Within LDA (VWN), the scandium tantalum sulfide ScTaS4 (space group P2/m) is found to have a mean density of states in a window of roughly ±0.2 eV centred on EF of 0.091 states/eV per atom. AuSe2Br6 (space group P-1) (pressure: 1 GPa) was studied in r2SCAN+D3(BJ), where its mean density of states in a window of roughly ±0.2 eV centred on EF equals 0.314 states/eV per atom. Within DFT-PBEsol, the La-Pd compound La3Pd2 (space group I4/mmm) is found to have a mean density of states in a window of roughly ±0.2 eV centred on EF of 1.055 states/eV per atom. the silver ruthenium nickel carbide AgRuNi2C (space group P4/mmm) (fixed MgRuNi2C cell) was studied in DFT-HSE06, where its mean density of states in a window of roughly ±0.2 eV centred on EF equals 0.340 states/eV per atom, its spin polarization P close to the Fermi level equals -35.54 % and its maximum spin magnetic moment on a single atom equals 0.562 μ_B. Within DFT-PBEsol, the Y-Pt-Zn-In compound Y2Pt4ZnIn3 (space group P-4m2) is found to have a mean density of states in a window of roughly ±0.2 eV centred on EF of 0.422 states/eV per atom. Within DFT (LDA), Mg6Rh2Pt (space group P-3m1) (+1% biaxial strain in the (0001) plane) is found to have a mean density of states in a window of roughly ±0.2 eV centred on EF of 0.306 states/eV per atom. Within DFT-r2SCAN, the Ti-Rh-Al compound TiRh2Al (space group P4/mmm) is found to have a mean density of states in a window of roughly ±0.2 eV centred on EF of 0.658 states/eV per atom and an average band velocity magnitude at EF of 3.359 10⁵ m/s. LaCoGe (space group P4/nmm) was studied in PBEsol+SOC, where its mean density of states in a window of roughly ±0.2 eV centred on EF equals 0.584 states/eV per atom, its maximum spin magnetic moment on a single atom equals 0.450 μ_B and its largest orbital moment magnitude on any atom equals 0.021 μ_B. AuSi4As2 (space group C2/m) (fixed AuSi4P2 cell) was studied in DFT-PBEsol, where its mean density of states in a window of roughly ±0.2 eV centred on EF equals 0.255 states/eV per atom. the cesium thallium gallium chloride Cs2TlGaCl6 (space group P4/mmm) (fixed Cs2TlInCl6 cell) was studied in DFT-PBEsol, where its mean density of states in a window of roughly ±0.2 eV centred on EF equals 0.196 states/eV per atom. the Ru-Co compound RuCo7 (space group P-6m2) was studied in DFT-PBEsol, where its mean density of states in a window of roughly ±0.2 eV centred on EF equals 1.227 states/eV per atom, its spin polarization P close to the Fermi level equals -3.68 % and its maximum spin magnetic moment on a single atom equals 1.742 μ_B. Ga4NP2Sb (space group Pm) was studied in DFT-HSE06, where its mean density of states in a window of roughly ±0.2 eV centred on EF equals 0.076 states/eV per atom. the yttrium silver silicide YAg2Si2 (space group I4/mmm) was studied in WC, where its mean density of states in a window of roughly ±0.2 eV centred on EF equals 0.214 states/eV per atom. the barium thallium phosphide Ba2TlP2 (space group Cmc21) was studied in DFT-r2SCAN (remark: doubtful), where its mean density of states in a window of roughly ±0.2 eV centred on EF equals 0.291 states/eV per atom. the Mo-Ni-Al compound MoNi5Al4 (space group P4/mmm) was studied in DFT-HSE06, where its mean density of states in a window of roughly ±0.2 eV centred on EF equals 0.372 states/eV per atom. Within MS0, the Mg-Y-Rh-Sn compound MgYRh2Sn2 (space group P-3m1) (fixed MgYRh2Ge2 cell) is found to have a mean density of states in a window of roughly ±0.2 eV centred on EF of 0.385 states/eV per atom. Within DFT-r2SCAN, Bi3Sb2Se2 (space group C2/m) (fixed Bi3Sb2Te2 cell) is found to have a mean density of states in a window of roughly ±0.2 eV centred on EF of 0.364 states/eV per atom. Within WC, In2SnGeS4 (space group P2/m) is found to have a mean density of states in a window of roughly ±0.2 eV centred on EF of 0.419 states/eV per atom. the magnesium beryllium zinc telluride Mg2Be2ZnTe5 (space group R3m) was studied in MS2, where its mean density of states in a window of roughly ±0.2 eV centred on EF equals 0.245 states/eV per atom. HfV2N (space group Cmc21) was studied in DFT-PBEsol, where its mean density of states in a window of roughly ±0.2 eV centred on EF equals 0.842 states/eV per atom. Si4CSn3 (space group Pmm2) (-2% (001) biaxial strain) was studied in SCAN, where its mean density of states in a window of roughly ±0.2 eV centred on EF equals 0.123 states/eV per atom. SrMoNO2 (space group P4/mmm) was studied in DFT (LDA), where its mean density of states in a window of roughly ±0.2 eV centred on EF equals 0.225 states/eV per atom. Within DFT-r2SCAN, CmPt2 (space group Fd-3m) is found to have a mean density of states in a window of roughly ±0.2 eV centred on EF of 0.396 states/eV per atom, a spin polarization P close to the Fermi level of 20.19 % and a maximum spin magnetic moment on a single atom of 6.884 μ_B. Within DFT-HSE06, Sn4C2TeSe (space group P-6m2) (pressure: 9 GPa) (remark: doubtful) is found to have a mean density of states in a window of roughly ±0.2 eV centred on EF of 0.273 states/eV per atom. Within DFT-PBEsol, the Ba-Zn-In compound BaZnIn (space group C2/m) is found to have a mean density of states in a window of roughly ±0.2 eV centred on EF of 0.775 states/eV per atom. the W-Mo-Co compound W2MoCo (space group R-3m) was studied in DFT-PBEsol, where its mean density of states in a window of roughly ±0.2 eV centred on EF equals 0.976 states/eV per atom, its average band velocity magnitude at EF equals 3.957 10⁵ m/s, its spin polarization P close to the Fermi level equals -7.10 % and its maximum spin magnetic moment on a single atom equals 0.751 μ_B. Within DFT (LDA), the gold aluminum oxide AuAlO2 (space group R3m) is found to have a mean density of states in a window of roughly ±0.2 eV centred on EF of 0.758 states/eV per atom and an average band velocity magnitude at EF of 1.000 10⁵ m/s. Within DFT (LDA), RuPd3GeSi3 (space group R3) is found to have a mean density of states in a window of roughly ±0.2 eV centred on EF of 0.437 states/eV per atom. ThCr2Si2-type BaRh2As2 (ε_[001] = +2%, uniaxial) was studied in DFT-PBEsol, where its mean density of states in a window of roughly ±0.2 eV centred on EF equals 0.612 states/eV per atom, its E(ε) − E(0) equals 1.588 meV/atom and its uniaxial stress σ (positive in tension) equals 1.382 GPa. Ag5Ni3 (space group Amm2) was studied in DFT-PBEsol, where its mean density of states in a window of roughly ±0.2 eV centred on EF equals 0.826 states/eV per atom, its spin polarization P close to the Fermi level equals -50.56 % and its maximum spin magnetic moment on a single atom equals 0.503 μ_B. the Nb-Ni compound NbNi2 (space group Fd-3m) was studied in revTPSS, where its mean density of states in a window of roughly ±0.2 eV centred on EF equals 1.699 states/eV per atom. Within OFR2, gamma′-Ni3Al (+2% (001) biaxial strain) is found to have a mean density of states in a window of roughly ±0.2 eV centred on EF of 0.735 states/eV per atom, an average band velocity magnitude at EF of 2.659 10⁵ m/s, a spin polarization P close to the Fermi level of -54.63 % and a maximum spin magnetic moment on a single atom of 0.298 μ_B. In the lab, unstrained Ni3Al (cubic Cu3Au type (L1_2), Pm-3m) shows an ordered moment of 0.075 μB (for Ni, magnetisation).